Calculated properties

Within r2SCAN, ordered CdS0.8Te0.2 [I-4] is found to have an enthalpy of formation of -0.76 eV per atom.

Within r2SCAN, Cs2ZnF5 [P4/mmm] (+1% biaxial strain parallel to (001)) is found to have a strain energy of 0.455 meV/atom and an average in-plane stress (tensile positive) of 0.296 GPa.

Within HSE12, LaCo2Ge2 [I4/mmm] is found to have a volume per atom of 16.7 Å^3/atom.

In experiments on unstrained HfO2 (P21/c), the volume is 11.53 Å³/atom (diffraction). Within LAK, rutile HfO2 [P42/mnm] (+2% biaxial strain parallel to (001)) is found to have a volume per atom of 13.0 Å^3/atom.